Simulation summary

KBaSr₃MgSbTe₄ in P4/nmm, temperature: 300 by Boltzmann equation in PET-MAD, on a structure that the potential relaxed and DFT didn't → relative weight of the Wigner coherence term in κ_lat at room temperature (BTE with an ML interatomic potential) 4.62 %, relative contribution of four-phonon processes to the scattering of heat-carrying modes at room temperature, from the Boltzmann transport equation with a machine-learned potential 12.7 %, phonon MFP at 50% of cumulative κL at room temperature from the Boltzmann transport equation with an MLIP 24.4 nm, κ_lat (a axis, 300 K, MLIP-BTE) 4.96 W/m·K, κ_lat along the b axis at room temperature from the phonon Boltzmann equation with a machine-learned potential 4.96 W/m·K, lattice thermal conductivity κL in the c direction at room temperature from the phonon BTE with a machine learning interatomic potential 2.13 W/m·K
Tc₅Si₃ (technetium silicide) in P4/mmm by r2SCAN → ρ 9.01 g/cm3, energy above the convex hull of competing phases 147 meV atom⁻¹, cohesive energy 5.97 eV per atom, D(EF) 0.62 per eV per atom [measured: Tc5Si3 (phase not stated): density 8.968 g/cm³ (X-ray)]
karrooite (MgTi2O5) in Cmcm by HSE06, on the structure from r²SCAN, of the electrons alone, at long wavelengths → refractive index from the HSE06 hybrid functional 2.073, Δn (HSE06) 0.108 [measured: refractive index 2.23 (at 589 nm, greatest principal value)]
InAl₂Sb₃ (indium aluminum antimonide) in P4̄m2 by r²SCAN+rVV10 → V/N 30.9 A^3/atom
InAlSe₃ (indium aluminum selenide) in Cm, bands: hse06, direction: fastest, kelvin: 300, field: 100, length: 50 by ensemble Monte Carlo (on r²SCAN's valleys corrected by HSE06) → maximum electron drift velocity 1.41 10⁷ cm/s, electric field to reach 90% of the maximum electron drift velocity 35 kV/cm, threshold field Eth for peak electron velocity 46 kV/cm, (v_peak − vd(2E_peak))/v_peak for electrons 29 %, v_drift (electrons, F = 100 kV/cm) 0.95 10⁷ cm/s, average energy per electron in an electric field of 100 kV/cm 0.448 eV
diaspore (AlO(OH)) by r2SCAN → modulus of elasticity in shear 121 GPa, E 289 GPa [measured: shear modulus 117.2 GPa (by Brillouin spectroscopy, on a single crystal)]
LiPd₂Be₁₅ intermetallic in P3m1, (0001) slab by r2SCAN → γ_surf 1.75 J/m²
ordered ZnTe₀.₂₅Se₀.₇₅ in P4̄3m by r²SCAN+rVV10 → bulk modulus 63 GPa
Ga₃Te₂Se in Cmcm, temperature: 300 by r²SCAN+rVV10 → phonon thermal conductivity along the c axis at room temperature from r2SCAN Boltzmann transport calculations 1.39 W/m·K
Ni15Ti4O24 in P-3m1 by r²SCAN+U → ρ 5.57 g/cm3, energy above the convex hull of competing phases -4 meV atom⁻¹
La₂Th₃O₉ (lanthanum thorium oxide) in I4̄m2 by HSE06, of the electrons alone, at long wavelengths → birefringence Δn 0.036, index of refraction 2.019
LiAlSe₂ (lithium aluminum selenide) in I4̄2d by G0W0 with spin-orbit coupling → computed band gap Eg 4.78 eV [measured: LiAlSe2 (Pna21): band gap 3.6 eV (powder, optical band gap)]